CuSbAs2 [I-42d] | SevenNet-0 (machine-learned potential) | compression modulus 52 GPa
Mg3BN3 [P4/mmm, No. 123], +1% uniaxial strain parallel to [001] | r2SCAN | volume per atom 10.7 A^3/atom [measured: unstrained Mg3BN3 (P63/mmc): volume = 12.46 Å³/atom (diffraction)]